Compound	Space group	System	Theory	Remark	Result	measured
HfTi2N2	Immm	-	DFT (PBEsol)	-	bulk modulus K 213 GPa	-
Xe	P63/mmc	at p = 6 GPa	DD-r2SCANH	-	calculated direct band gap 9.381 eV	Xe (Fm-3m) at ambient pressure: band gap 9.3 eV (exciton series limit in absorption and reflection)
Hf2Zr2N3	R3m	under uniaxial strain of +1.6% in the [0001] direction, other dimensions fixed	DFT (PBEsol)	-	electronic DOS in a window of about ±0.2 eV centered on the Fermi energy 0.636 states/eV per atom; E_strain 3.809 meV/atom; applied uniaxial stress (σ > 0 for tension) 5.951 GPa	-
ScSbSe3	P21/m	-	DFT-LDA	-	calculated direct band gap 0.817 eV	-
Ag2CoSnS4	I-4	+0.5% biaxial strain in the (001) plane	AK13	-	calculated band-gap energy 1.38 eV	-
BaZrPd2Sb2	P-3m1	biaxially strained by +3% in the (0001) plane, cell otherwise fixed	HSE06 hybrid DFT	-	electronic DOS in a window of about ±0.2 eV centered on the Fermi energy 0.261 states/eV per atom	-
HfCo7	P-6m2	-	HSE06 hybrid DFT	doubtful: it relaxed to a cell whose proportions differ from the given one's by over 8%	volume 12.9 A^3/atom	-
MnAuAg	I4mm	-	DFT (PBEsol)	-	volume 15.9 A^3/atom	-
Mg2NiO3	P-3m1	-	SevenNet-l3i5 (machine-learned potential)	-	volume 9.5 A^3/atom	-
NbNiSi	Imm2	-	RPA@r2SCAN	-	energy relative to the Pnma phase 72.31 meV/atom	-
Fe5Al2	R-3m	-	EAM (force field)	-	lowest optical phonon frequency at Γ (imaginary shown as negative) 155.9 cm⁻¹	-
Pt8Ag	I4/mmm	-	DFT (PBEsol)	-	heat of formation 0.05 eV/atom	-
Pt7In3	C2/m	under uniaxial strain of +1.6% in the [010] direction	AM05	-	electronic DOS in a window of about ±0.2 eV centered on the Fermi energy 0.558 states/eV per atom	-
LiAg2TaSe4	Ima2	-	r2SCAN meta-GGA	-	heat of formation -0.51 eV/atom	-
Ga5AlP2As4	Pmm2	under +1.8% shear between [010] and [001]	GFN1-xTB (tight binding)	-	E_strain 0.784 meV/atom; shearing stress 0.662 GPa	-
Sc2Mo2BC2	P1	-	r2SCAN+SOC	-	electronic DOS in a window of about ±0.4 eV centered on the Fermi energy 0.449 states/eV per atom	-
CdZn2O3	P3m1	biaxially strained by +2.25% in the (10-10) plane, cell otherwise fixed	r2SCAN meta-GGA	-	calculated direct band gap 0.159 eV	-
Ti8Re	I4/mmm	-	HSE06 hybrid DFT	-	electronic DOS in a window of about ±0.2 eV centered on the Fermi energy 1.249 states/eV per atom	-
NiCo5Ge3	P63/mcm	at p = 2 GPa	r2SCAN meta-GGA	-	net spin moment 0.29 μB per atom	-
Ni3AuIn2	P6/mmm	-	DFT (PBEsol)	-	stiffness matrix element C33 221.9 GPa; stiffness matrix element C44 39.33 GPa; VRH Poisson's ratio 0.338; longitudinal wave velocity of the polycrystalline aggregate 4.338 km/s; transverse sound velocity vt of the polycrystalline aggregate 2.144 km/s; Debye temperature from elastic wave velocities 281.9 K	-
IrGe4	P3121	-4.5% biaxial strain in the (0001) plane	HISS	-	electronic DOS in a window of about ±0.4 eV centered on the Fermi energy 0.183 states/eV per atom; E_strain 64.63 meV/atom; average in-plane stress (tensile positive) -14.27 GPa	-
ScAuPd4	F-43m	on the lattice of ErAuPd4	PET-OMat-S (machine-learned potential)	-	longitudinal wave velocity of the polycrystalline aggregate 4.119 km/s; transverse sound velocity vt of the polycrystalline aggregate 2.065 km/s; Debye temperature from elastic wave velocities 265.2 K	-
Mg3AsCl3	Pm	-	DFT (PBEsol)	-	transverse sound velocity vt of the polycrystalline aggregate 1.786 km/s; Debye temperature from elastic wave velocities 195.3 K	-
ordered Hg0.4Mg0.6Se0.6Te0.4	Cm	-	r2SCAN meta-GGA	-	me* 0.14 mₑ	-
corundum-type In2O3	R-3c	under +2.25% shear between [1-100] and [11-20]	DFT (PBEsol)	-	calculated band-gap energy 1.08 eV	unstrained In2O3 (corundum (α), R-3c): optical gap 3.7 eV
AsS2	C2/m	-	GLLB-SC	-	hole effective mass (harmonic mean over directions) 0.445 mₑ	-
FeRhNi2	P4/mmm	-	RPA@PBEsol	doubtful: it includes the strain energy of another functional's geometry	heat of formation -0.10 eV/atom	-
CdMg5Se6	P3m1	-	HSE06 hybrid DFT	-	density 3.665 g cm⁻³; mean NN distance 2.579 Å; lattice parameter along the a axis 4.229 Å; lattice parameter c 20.70 Å; mean distance between the selenium site and the 4 closest atoms 2.589 Å	-
Ga6NP4As	P3m1	-	r2SCAN meta-GGA	-	Hill shear modulus 51.49 GPa; Young's modulus E in the Hill approximation 129.9 GPa; stiffness matrix element C11 159.1 GPa; stiffness matrix element C12 63.51 GPa; stiffness matrix element C13 43.18 GPa; stiffness matrix element C33 197.9 GPa	-
Sc8Ru2LiZn	I4/mmm	-	PET-OMat-S (machine-learned potential)	-	Hill shear modulus 35.70 GPa; Young's modulus E in the Hill approximation 91.11 GPa; stiffness matrix element C11 118.2 GPa; stiffness matrix element C12 52.17 GPa; stiffness matrix element C13 48.61 GPa; stiffness matrix element C33 84.89 GPa	-
C10H12O8	P-1	at 1.5 GPa	r2SCAN+D3(BJ)	-	lowest optical phonon frequency at Γ (imaginary shown as negative) 63.28 cm⁻¹	-
C4H12Br4CuN2	C2/c	-	r2SCAN+D4	-	volume 12.2 A^3/atom	-